Calculated properties

| Crystal | Symmetry | System | Theory | Remark | Result | expt. |
|---|---|---|---|---|---|---|
| CuNb2Si2(100) surface | #71 | 5.5 Å film | r²SCAN+SOC | - | E_surf 2.61 J m-2 | - |
| Al4FeLa | #51 | - | r²SCAN | - | volume per atom 18.3 Å3/atom | - |
| MgO2 | #205 | - | GAM | - | calculated largest gap near E_F 4.161 eV; calculated HOMO-LUMO gap 4.161 eV | MgO2 (Pa-3): optical gap 4.41 eV (nanostructure, UV-Vis absorption) |
| Tl13Na3K8 | #166 | neutral sodium antisite on the thallium site (Na_Tl) (next to 5 K, 1 Na and 6 Tl), 24-atom cell | HISS | - | electronic density of states near the Fermi level (within about 0.4 eV) 0.336 states/eV per atom | - |
| Al3PtCo2 | #10 | - | r²SCAN | - | bulk elastic modulus 200 GPa | - |
| YNiIn | P31m | Hf substituting for Y, 1 in 9 | GGA-PBEsol | - | substitution energy 0.42 eV | - |
| Bi3Sn2Au4(001) surface | #12 | 8.1 Å film | GGA-PBEsol | doubtful | electronic density of states near the Fermi level (within about 0.2 eV) 0.421 states/eV per atom | - |
| Zn6VTi | #187 | - | PBEsol+DMFT | - | maximum dynamically screened moment of a d shell in the paramagnetic state 1.713 μB; highest instantaneous on-site magnetic moment of the d electrons 2.636 μB | - |
| Al2GaMg2(001) surface | #10 | 13.8 Å film | rMS-RPBEl | - | work function 4.03 eV | - |
| SnVTi(001) surface | #139 | 21.4 Å film | r²SCAN | - | mean distance to the closest neighbouring atom 2.729 Å; height difference between the highest and lowest nuclei in the film 18.63 Å; shortest interatomic distance d_min 2.720 Å | - |
| In4Cu | #12 | neutral copper vacancy defect (Vac_Cu), 30-atom cell | r²SCAN+rVV10 | - | electronic density of states near the Fermi level (within about 0.4 eV) 0.394 states/eV per atom | - |
| AlCo2Mo(110) surface | #123 | 7.6 Å film | HISS | doubtful: it includes the strain energy of another functional's geometry | E_surf 3.14 J m-2 | - |
| corundum-type Ti2O3 | - | indium substitutional on titanium (In_Ti), 1 in 16 | r²SCAN+rVV10 | - | substitution energy 4.42 eV | - |
| AuO(110) surface | #14 | 14.0 Å film | r²SCAN+D3(BJ) | - | work function 6.41 eV | - |
| VNbP | #157 | neutral niobium vacancy defect (Va_Nb), 27-atom cell, from the pure elements | r²SCAN+SOC | doubtful: it includes the strain energy of another functional's geometry | E_form 2.85 eV | - |
| Al3GaInSb5(11-20) surface | #160 | 4.4 Å film | r²SCAN | - | ionisation energy 5.24 eV | - |
| Y2H2BrI3 | #156 | neutral argon interstitial (Ar_i), 32-atom cell, from the pure elements | DFT-LDA | doubtful: it includes the strain energy of another functional's geometry | E_form 0.92 eV | - |
| ZrScSe3 | #188 | - | AM05 | doubtful: it includes the strain energy of another functional's geometry | E_f -1.50 eV/atom | - |
| Hg3Cd4MgS8 | #156 | antimony substitutional on mercury (Sb_Hg) (site 3 of 3), 1 in 9 | AM05 | doubtful: the moment doesn't fit the electron count, so bands are partly filled on this k-mesh | net spin magnetization integrated over the cell 0.556 μB; highest spin magnetic moment among all atomic sites 0.288 μB | - |
| In3GaO6 | R-3 | Mg substituting for Ga (site 1 of 2), 1 in 4 | GGA-PBEsol | - | substitution energy 0.53 eV | - |
| Al6Cu2RuW | #5 | gold substitutional on copper (Au_Cu) (14-fold site), 1 in 6 | BEEF-vdW | doubtful: it includes the strain energy of another functional's geometry | substitution energy -0.25 eV | - |
| Mo3NbSSe7 | #156 | antimony substitutional on sulfur (Sb_S), 1 in 4 | SCAN+rVV10 | doubtful: it includes the strain energy of another functional's geometry | substitution energy 2.19 eV | - |
| Au14MnMg | #123 | - | HSE | - | highest spin magnetic moment among all atomic sites 4.608 μB | - |
| NiSn2F6 | - | platinum substitutional on nickel (Pt_Ni) in a sheet, 1 in 4 | HSE | - | ionisation energy 7.72 eV | - |